| Formula | Space group | Case | Theory | Remark | Result | measured |
|---|---|---|---|---|---|---|
| Ge3Si3N8 | P-6 | neutral Ge vacancy, 28-atom cell, from the pure elements | MACE-MPA-0 (machine-learned potential) | - | E_f 9.2 eV | - |
| ZnSiP2 | #156 | (11-20)-oriented surface, thickness t = 7.6 Å | DFT-PBE | - | ⟨d_NN⟩ 2.235 Å; height difference between the highest and lowest nuclei in the film 6.581 Å; separation of the closest pair of atoms 2.133 Å | - |
| SnPb4Se5 | #12 | point defect In_Pb (site 1 of 2), 1-in-12 replacement | r²SCAN+SOC | doubtful: it includes the strain energy of another functional's geometry | ΔE_sub 0.3 eV | - |
| In2SeS | R3m | sheet, 2 layers | optB88-vdW | doubtful | IP 6.4 eV | - |
| AlCuAg | #107 | (100)-oriented surface, thickness t = 7.9 Å | DFT-r2SCAN | - | specific surface energy 1.4 J/m^2 | - |
| α-SnSe | #62 | freestanding sheet, number of layers: 3 | rev-vdW-DF2 | - | calculated minimum vertical band gap 0.910 eV | bulk SnSe (Pnma): smallest direct gap = 1.3 eV |
| Y3ScO6 | R3 | Ca substituting for Y (site 1 of 3), 1 in 9 | DFT-PBE | - | calculated widest gap in the density of states around E_F 4.505 eV; calculated HOMO-LUMO energy gap ΔE_HL 0.000 eV | - |
| WC-type NbN | P-6m2 | Bi substituting for Nb, 1 in 18 | DFT-PBE | doubtful: the average over energy may be far from the value at the Fermi level itself, and can even change the other way | N(E) within ~0.4 eV of E_F 0.141 states/eV per atom | - |
| AlInCu2O4 | #164 | - | r²SCAN+rVV10 | - | calculated energy band gap 1.0 eV | - |
| CdI2-type HfS2 | - | point defect Lu_Hf, +3% biaxial strain in the (0001) plane, 1/9 doping | DFT (LDA) | doubtful | M_tot per cell 0.006 μB; largest on-site spin moment 0.000 μB | - |
| VTiTa2C4 | #12 | (010)-oriented surface, thickness t = 4.6 Å | DFT-PBEsol | - | N(E) within ~0.2 eV of E_F 0.576 states/eV per atom | - |
| W | Im-3m | (110) surface, 6.8 Å film | DFT (LDA) | - | electron work function 5.1 eV | work function = 5.22 eV (bcc, (110) face) |
| BaSrTiSnO6 | I-4 | - | rigid-ion Morse (force field) | doubtful | Voigt–Reuss–Hill shear modulus 90.53 GPa; VRH Young's modulus 228.4 GPa; maximum zone-centre vibrational frequency of the computational cell 832.4 cm^-1; Hill-averaged Poisson ratio 0.262; polycrystalline P-wave velocity 6.732 km s⁻¹; transverse wave speed c_T in a polycrystalline solid 3.825 km s⁻¹ | - |
| monoclinic NbAlO4 | - | (001)-oriented surface, thickness t = 6.2 Å | DFT-PBE | - | specific surface energy 0.6 J/m^2 | - |
| Cr4AlCuS8 | #119 | neutral point defect Va_Cr, 28-atom supercell | DFT-PBE | - | average nearest-neighbor outward relaxation at the defect site 0.074 Å; maximum host-atom displacement Δr_max 0.184 Å | - |
| HgCdTe2 | #156 | - | DFT-PBEsol | - | cell volume per atom 34 Å³ per atom | - |